Calculated properties

HSE06 hybrid DFT predicts that AuSbTe [C2/c, #15] has a calculated smallest direct gap of 0.930 eV.

As measured, LuB2C2 (P4/mbm) has a volume of 9.76 Å³/atom (diffraction). r2SCAN meta-GGA gives LuB2C2 [P4/mbm] a V/N of 9.7 Å³ per atom.

r2SCAN-L gives Ni8Co2MnFe [P-31m, #162] a calculated energy band gap of 0.00 eV.

MS1 gives Al5GaP5Sb [P3m1, #156] a calculated energy band gap of 0.36 eV.

vdW-DF3-opt2 predicts that ZrWSTe3 [P3m1, #156] has a ΔEf of -0.47 eV/atom.

LAK predicts that aluminum monoxide (AlO) [Imm2, #44] (-2% (010) biaxial strain) has a hole effective mass (harmonic mean over directions) of 1.341 mₑ, a strain energy Es of 10.24 meV atom⁻¹ and an average in-plane stress (tensile positive) of -5.393 GPa.

GGA-PBEsol gives Al4N3Sb [P-4m2, #115] a near-Fermi-level density of states (DOS, window half-width ≈ 0.2 eV) of 0.350 states/eV per atom.

r2SCAN meta-GGA gives Ti3Se5 [C2/c, #15] a ΔEf of -1.28 eV/atom.